Simulation summary

Y6ScGaN8 (P2/m), biaxial ε∥ = +3%, (001) plane
functional: DFT (LDA)
computed minimum vertical band gap: 0.192 eV

CaMnSb2 (P4/nmm), (001) in-plane biaxial strain of +3%, no out-of-plane cell relaxation
functional: DFT-HSE06
remark: doubtful: the gap is so narrow that the bands may be crossed or inverted
computed minimum vertical band gap: 0.598 eV

chalcopyrite zinc tin diarsenide (I-42d), uniaxial strain ε = +0.8% along [110]
functional: rSCAN
computed minimum vertical band gap: 0.257 eV
measured: unstrained ZnSnAs2 (I-42d): band gap = 0.7 eV (polycrystal, thermal gap from Arrhenius slope of high-temperature conductivity)

MgCd3SSe3 (P3m1), -4.5% biaxial strain in the (0001) plane
functional: DFT-PBEsol
computed minimum vertical band gap: 0.770 eV

CdIn4P4S (R3m)
functional: DFT-HSE06
computed minimum vertical band gap: 1.338 eV

BeCd3Te4 (I-42m), +2.25% shear strain between [100] and [001]
functional: DFT-HSE06
computed minimum vertical band gap: 1.961 eV
strain energy per atom: 1.280 meV/atom
shear component of the stress tensor: 0.573 GPa

Tl2TaSBr5 (I4mm)
functional: evGW@r2SCAN
computed minimum vertical band gap: 4.027 eV

tetrafluorobenzene (P21/c), at 8 GPa
functional: HSE06+D3(BJ)
computed minimum vertical band gap: 5.195 eV

Mg6Te5Se (C2/m)
functional: DFT-HSE06
computed minimum vertical band gap: 1.156 eV
polycrystalline shear modulus in the Voigt-Reuss-Hill approximation: 34.92 GPa
E_VRH: 85.79 GPa
Hill-averaged Poisson ratio: 0.228
polycrystalline longitudinal sound velocity: 4.561 km/s
speed of sound (shear waves, polycrystal): 2.706 km/s

BeAs2 (C2/c), biaxial ε∥ = +0.8%, (001) plane
functional: TPSSh
computed minimum vertical band gap: 0.964 eV

InGa5B2P8 (R3m), +1.6% uniaxial strain along [0001]
functional: DFT-HSE06
computed minimum vertical band gap: 0.830 eV

YNi2TaO6 (R3), constrained to the ScNi2TaO6 lattice
functional: DFT-HSE06
computed minimum vertical band gap: 4.807 eV
polycrystalline shear modulus in the Voigt-Reuss-Hill approximation: 74.08 GPa
E_VRH: 198.8 GPa
single-crystal elastic constant C11: 323.2 GPa
single-crystal elastic constant C12: 186.9 GPa
single-crystal elastic constant C13: 156.3 GPa

Mg2SiS4 (P-3m1)
functional: DFT (LDA)
computed minimum vertical band gap: 2.160 eV

tripotassium hexafluoroaluminate (I4/m)
functional: GW (G₀W₀@HSE06)
computed minimum vertical band gap: 11.26 eV

SeO2 (Pmc21), +1.5% biaxial strain in the (100) plane
functional: rev-vdW-DF2
remark: doubtful: it relaxed to a cell whose proportions differ from the given one's by over 8%
computed minimum vertical band gap: 3.676 eV

CH3N3O2S (P-1), at 0.5 GPa
functional: HSE06+D3(BJ)
computed minimum vertical band gap: 5.860 eV

C4H5BrClN3 (P-1), biaxial ε∥ = +4.5%, (001) plane
functional: rev-vdW-DF2
computed minimum vertical band gap: 2.543 eV

BaAl2HfO6 (R-3)
functional: DFT-r2SCAN
computed minimum vertical band gap: 4.590 eV

In3Al2P3Sb2 (Imm2), -0.5% uniaxial strain along [100]
functional: DFT-HSE06
computed minimum vertical band gap: 1.175 eV

NaLa2TaO6 (P21/c)
functional: DFT-HSE06
computed minimum vertical band gap: 5.883 eV

BaTeCl (C2/m)
functional: DFT-r2SCAN
computed minimum vertical band gap: 1.914 eV

normal spinel magnesium aluminium oxide, biaxial ε∥ = -0.5%, (110) plane
functional: r2SCANh
computed minimum vertical band gap: 7.145 eV

CaMgPH (R-3m)
functional: HLE17
computed minimum vertical band gap: 2.822 eV

Ag3InP2O8 (C2/m), +1.5% biaxial strain in the (001) plane
functional: DSH
computed minimum vertical band gap: 4.688 eV

KCO2H (Cmcm), -2% biaxial strain in the (100) plane
functional: r2SCANh
computed minimum vertical band gap: 5.848 eV
median energy of optical transitions: 14.45 eV

sodium bismuth disulfide (I41/amd)
functional: HSE06@PBE
computed minimum vertical band gap: 1.283 eV
measured: NaBiS2 (alloy, Fm-3m): band gap = 1.4 eV (nanostructure, optical absorption)

AlNbO4 (P21212), -1% biaxial strain in the (100) plane
functional: GW (G₀W₀@r2SCAN)
computed minimum vertical band gap: 4.197 eV

dimorphite (tetraarsenic trisulfide) (Pnma), biaxial ε∥ = +0.5%, (001) plane
functional: DD-r2SCANH
computed minimum vertical band gap: 3.579 eV

urea phase I (CH4N2O), at 2 GPa
functional: HISS
computed minimum vertical band gap: 7.631 eV
mh* (harmonic average over directions): 4.289 m0
measured: CH4N2O (P-421m) at ambient pressure: optical gap = 6.18 eV (optical data)

Ag3CuAl4Te8 (P-4)
functional: B1WC
computed minimum vertical band gap: 2.030 eV

Sr2Ti2SnO8 (C2/m), on the lattice of Ca2Ti2SnO8
functional: LC-ωPBE
computed minimum vertical band gap: 10.46 eV

MgZnO2 (I-42d), biaxial ε∥ = +0.75%, (001) plane
functional: LAK
computed minimum vertical band gap: 2.723 eV
measured: MgZnO2 (alloy, P63mc): band gap = 4.5 eV (film)